DFT results

Crystal; Symmetry; Case; Theory; Calculated band gap E_g [eV]; measured
Bi2OS2; Cmc21; -; HSE06 hybrid DFT; 2.05; Bi2OS2 (tetragonal layered, CeOBiS2 type, P4/nmm): band gap 0.99 eV (powder, diffuse reflectance)
B20 RuGe; -; -; HSE06 hybrid DFT; 0.62; band gap 0.15 eV (B20 cubic, ceramic, electrical resistivity)
TaCu2In; No. 225; -; r²SCAN+SOC; 0.00; -
Ag2GaInO4; P-3m1; -; HSE06 hybrid DFT; 1.75; -
ordered GaP0.25As0.75; No. 215; -; r2SCAN meta-GGA; 1.26; GaP0.25As0.75 (alloy, F-43m): band gap 1.72 eV (film, photoluminescence)
ScRh3C; No. 221; -; PBEsol+DMFT; 0.00; -
ordered In0.5Ga0.5As0.5Sb0.5; No. 25; under uniaxial strain of -1.5% in the [100] direction; HSE06 hybrid DFT; 0.23; -
CuPt-ordered GaAlAs2; R3m; at 2 GPa; DD-RSH-CAM; 1.94; -